Compound, Symmetry, Case, Method, Remark, Result, experimental value
LiZr3, I4/mmm, "neutral Li-on-Zr antisite (site 2 of 2), 32-atom cell", r2SCAN, -, density of states within about 0.4 eV of the Fermi level 1.043 states/eV per atom, -
In2Te5, C2/m, -, r2SCAN+D3(BJ)-ATM, -, electron effective mass 0.32 m_e, -
O3 Pb1 Sn1, R-3c, "(11-20) slab, t_film = 11.6 Å", HISS, -, calculated band gap 3.08 eV, "bulk O3 Pb1 Sn1 (Fd-3m): band gap 2.8 eV (powder, UV-vis diffuse reflectance)"
Au1 Bi2 Mg6, P-62m, "(10-10) slab, t_film = 6.6 Å", PET-OMat-S (machine-learned potential), -, surface energy 0.42 J/m2, -
ordered W0.5Mo0.5S2, P-6m2, "Te at the S position (next to 3 Mo), 1 of 16 replaced", r2SCAN+D3(BJ), -, lattice constant a 3.186 Å; lattice constant c 12.62 Å; mean distance from the doped site to its 3 nearest neighbours 2.691 Å; change in volume per atom 3.145 %, -
Cd2 Mg1 Te4 Zn1, C2, "Bi at the Te position (site 1 of 5), 1 of 16 replaced", PBEsol, doubtful: it relaxed to a cell whose proportions differ from the given one's by over 8%, substitution energy 2.06 eV, -
Br1 Cu1 I3 In1, P1, -, TASK, -, calculated widest gap near the Fermi level 2.167 eV; calculated gap between filled and empty levels 2.167 eV, -
LaY2Ni4Zn2, C2/m, -, BEEF-vdW, -, density of states within about 0.4 eV of the Fermi level 0.700 states/eV per atom, -
Au1 Nb1, Cmme, "(100) slab, t_film = 5.4 Å", MS-PBEl, doubtful: it includes the strain energy of another functional's geometry, surface energy 1.85 J/m2, -
Au2 Bi3, P63/mmc, "(0001) slab, t_film = 13.3 Å", r2SCAN+SOC, -, work function 4.16 eV, -
Ge1 Li2 Se4 Zr1, P2/m, "Cl at the Se position (next to 1 Ge, 3 Li and 2 Zr), 1 of 16 replaced", r2SCAN+SOC, doubtful: it includes the strain energy of another functional's geometry, substitution energy -0.35 eV, -
Mn6BGe2, P-62m, "neutral Mn vacancy (14-fold site), 27-atom cell", r2SCAN, -, density of states within about 0.4 eV of the Fermi level 0.519 states/eV per atom; spin polarisation near the Fermi level -43.99 %; net spin moment of the cell 54.05 μB; largest spin moment on one atom 3.539 μB, -
Ni2 Pt1 Si3, R3m, "neutral Si vacancy defect (site 1 of 3), 24-atom supercell, referenced to the pure elements", r2SCAN, -, formation energy 2.16 eV, -
HfZr2TiN4, P4mm, "Mo substituting for Zr (site 1 of 2), 1 in 8", SevenNet-0 (machine-learned potential), -, substitution energy 3.08 eV, -
Mo2V2Se7Te, Cm, "neutral Se vacancy (site 6 of 7), 24-atom cell, from the pure elements", PET-OMat-S (machine-learned potential), doubtful: it includes the strain energy of another functional's geometry, formation energy 1.94 eV, -
Sc3HfC2Sb2, P3m1, "(11-20) surface, 5.1 Å film", HSE06, -, calculated band gap 0.00 eV, -
Y5Sn3, P63/mcm, -, r2SCAN, -, density of states within about 0.4 eV of the Fermi level 0.583 states/eV per atom, -
As2 S1 Sc3, P-3m1, -, PET-MAD-S 1.6 (machine-learned potential), -, bulk modulus 85 GPa, -
Au1 Ga1 Sc1, P-6m2, -, PBEsol, -, density of states within about 0.4 eV of the Fermi level 0.521 states/eV per atom, -
Al4 As1 Ga1 P4, Imm2, "(100) slab, t_film = 5.8 Å", HSE06, -, calculated band gap 1.02 eV, -
Ir1 Na1 S2, P-3m1, "(10-10) slab, t_film = 6.3 Å", PBEsol, -, electron affinity 4.81 eV, -
Rh2 Sr1 Zn1, -, "thin (11-20)-oriented layer, ~11 Å thick, indexed on the ordered crystal's axes, outermost Rh replaced by Ru", HISS, -, calculated band gap 0.00 eV, -
ordered Hf0.5Zr0.5Ge, Pmc21, "(010) slab, t_film = 10.7 Å", r2SCAN+SOC, -, density of states within about 0.2 eV of the Fermi level 0.669 states/eV per atom, -
Pd5Ag, Cmmm, "(010) surface, 11.7 Å film", PBEsol, -, surface energy 1.93 J/m2, -
In2 Pd1 Zr1, Cmcm, "(001) slab, t_film = 10.4 Å", r2SCAN, -, mean distance to the nearest neighbour 2.773 Å; distance between the film's outermost nuclei 9.787 Å; shortest distance between two atoms 2.665 Å, -
Ge1 Ir1 Ti1, P-6m2, "Ga at the Ge position, 1 of 12 replaced", PBEsol, -, substitution energy 0.10 eV, -
YRh2As2, P4/nmm, "(100) surface, 8.3 Å film", r2SCAN, -, calculated band gap 0.00 eV, -
Co1 Ru4, -, "thin (0001)-oriented layer, ~11 Å thick ({111} of the parent cubic lattice), outermost Ru replaced by Ir", HSE06, -, density of states within about 0.2 eV of the Fermi level 0.591 states/eV per atom; spin polarisation near the Fermi level -1.00 %; largest spin moment on one atom 2.142 μB, -
CdFeGe2O6, C2/c, -, PBEsol, -, calculated band gap 0.00 eV, -
TaPd7, C2/m, "neutral Pd vacancy (next to 10 Pd and 2 Ta), 32-atom cell", r2SCAN+SOC, -, density of states within about 0.4 eV of the Fermi level 0.532 states/eV per atom, -
ordered In0.25Ga0.75N, R3m, "Zn at the In position, 1 of 4 replaced", r2SCAN, -, lattice constant a 3.240 Å; lattice constant c 32.19 Å; mean distance from the doped site to its 4 nearest neighbours 2.003 Å; change in volume per atom -2.012 %, -
Mg1 Pb2 S1 Se2, Imm2, "(100) slab, t_film = 10.2 Å", PBEsol, -, ionization potential 4.10 eV, -